Formula  Symmetry  Case  Functional  Remark  Result  experiment
ordered Hf0.5Zr0.5NbO4  I-42m, no. 121  neutral hafnium-on-niobium antisite defect, periodic cell with 24 atoms  DFT-PBEsol  doubtful  density of states N(E) averaged over approximately EF ± 0.4 eV 0.422 states/eV per atom  -
LiSbSe2  Cm  (010) surface, 11.4 Å film  DFT-PBE  -  mean nearest-neighbour distance 2.607 Å; slab thickness d between the centres of the outermost atoms 8.564 Å; shortest interatomic distance 2.515 Å  -
BN  P-6m2  sheet, 3 layers  LDA (VWN)  -  calculated Eg 4.27 eV  BN (P-6m2): optical gap 6.1 eV (film, 1 layer, 10 K, deep-UV reflectance and photoluminescence)
TaMoCo3Ni3  Amm2, no. 38  tantalum-site vanadium, 1 out of 4  DFT-PBE  -  density of states N(E) averaged over approximately EF ± 0.4 eV 0.814 states/eV per atom  -
La2TiMoN4  P-6m2, no. 187  nitrogen-site carbon (next to 3 La, 1 N and 3 Ti), 1 out of 16  AM05  -  density of states N(E) averaged over approximately EF ± 0.4 eV 0.226 states/eV per atom  -
NiIn2  I4/mcm, no. 140  -  DFT-PBE  doubtful  density of states N(E) averaged over approximately EF ± 0.2 eV 0.461 states/eV per atom  -
Mg5Pb  P-62m  Sn substituting for Mg (next to 10 Mg and 2 Pb), 1 in 30  DFT-PBEsol  -  a-axis length 5.534 Å; unit cell dimension c 5.316 Å; average distance from the dopant site to its 12 nearest neighbors 3.224 Å; atomic volume change ΔΩ/Ω0 0.146 %  -
Hf3TiO8  Immm  -  DFT-PBE  -  direction-averaged optical dielectric constant 5.362; orientationally averaged refractive index in the long-wavelength limit 2.316  -
wurtzite AlN  P63mc  (10-10) surface, 10.8 Å film  HSEsol  -  IP 6.55 eV  AlN (P63mc): ionisation energy 9.5 eV (air-exposed epitaxial film, unchanged after sputter and anneal, synchrotron ARUPS)
CdFeBr4  C2/m, no. 12  two-dimensional crystal, 2-layer stack  rVV10  -  calculated Eg 0.00 eV  -
WTiO4  Pmma, no. 51  -  DFT-PBEsol  -  formation energy from the elements -2.47 eV/atom  -
cubic CsCdCl3  Pm-3m  -  RPBE  -  B0 28 GPa  -
RuCuAl4  R-3m, no. 166  neutral ruthenium-site vacancy, pure-element reservoirs, 24-atom supercell  DFT-PBEsol  -  E_f 1.54 eV  -
Na2LaLuS4 (010) surface  C2/m, no. 12  6.1-Å-thick slab  DFT-PBE  -  mean nearest-neighbour distance 2.702 Å; slab thickness d between the centres of the outermost atoms 4.213 Å; shortest interatomic distance 2.534 Å  -
chalcopyrite cadmium silicon arsenide  -  cadmium-site zinc, 1 out of 8  DFT-PBEsol  -  substitution energy -0.14 eV  -
ordered Cd0.75Zn0.25Te0.75S0.25  R3m, no. 160  -  PET-MAD-S 1.6+D3(BJ) (machine-learned potential)  -  formation energy from the elements -0.60 eV/atom  -
HfSTe  P63mc, no. 186  -  PBE+D3(BJ)  doubtful  density of states N(E) averaged over approximately EF ± 0.2 eV 0.280 states/eV per atom  -
PtNiGe2 (010) surface  P21/m, no. 11  3.6-Å-thick slab  DFT-PBEsol  -  surface energy γ 1.19 J/m2  -
β-GaAlO3  C2/m, no. 12  -  DFT-PBE  -  shortest interatomic distance 1.853 Å  -
In2GaAlP4  Cm  C substituting for P (site 4 of 8), 6.25% C  DFT-PBEsol  -  a-axis length 25.99 Å; b lattice parameter 3.914 Å; unit cell dimension c 6.916 Å; average distance from the dopant site to its 4 nearest neighbors 2.078 Å; atomic volume change ΔΩ/Ω0 -3.420 %  -
GeSc2S4  I-4m2, no. 119  -  DFT-PBE  -  cell volume per atom 20.8 Å³ per atom  -
rock-salt YBi  Fm-3m  -  DFT-PBE  -  cell volume per atom 31.6 Å³ per atom  -
Co2NiCu (100) surface  I4/mmm, no. 139  6.9-Å-thick slab  DFT-PBEsol  -  density of states N(E) averaged over approximately EF ± 0.2 eV 1.333 states/eV per atom; spin polarization ratio near the Fermi energy -72.45 %; largest on-site spin moment 1.840 μB  -
AlCu  P4/mmm  (110) surface, 7.9 Å film  DFT-PBEsol  -  density of states N(E) averaged over approximately EF ± 0.2 eV 0.468 states/eV per atom  -
InGaSe2  -  Cd substituting for In in a sheet, 1 in 9  vdW-DF-C09  doubtful: it includes the strain energy of another functional's geometry  substitution energy 1.19 eV  -
Al6As5P  P31m  (10-10) surface, 12.1 Å film  r2SCAN+D3(BJ)-ATM  -  CBM depth below vacuum 3.72 eV  -
In3AsSb2 (100) surface  I-4m2, no. 119  9.2-Å-thick slab  LAK  doubtful: it includes the strain energy of another functional's geometry  surface energy γ 0.45 J/m2  -
MgCu2SnSe4 (100) surface  C2/m, no. 12  6.3-Å-thick slab  PBE+D3(BJ)  -  calculated Eg 0.00 eV  -
KSn2AsBr2  P-6m2, no. 187  neutral arsenic-on-bromine antisite defect, periodic cell with 24 atoms  DFT-PBEsol  -  calculated maximum gap around the Fermi energy 0.238 eV  -
Cs2RbSn3I9  P-3m1, no. 164  -  DFT-PBE  -  ρ 4.147 g/cm^3; mean nearest-neighbour distance 3.392 Å; a-axis length 8.873 Å; unit cell dimension c 10.86 Å; mean interatomic distance between cesium and its 12 nearest neighbouring atoms 4.441 Å; mean interatomic distance between rubidium and its 12 nearest neighbouring atoms 4.425 Å  -
lead iodide  -  two-dimensional crystal  DFT-HSE06  -  CBM depth below vacuum 3.59 eV  -
ordered Hg0.5Mg0.5Se0.5Te0.5 (11-20) surface  R3m, no. 160  13.5-Å-thick slab  DFT-PBEsol  -  IP 5.30 eV  -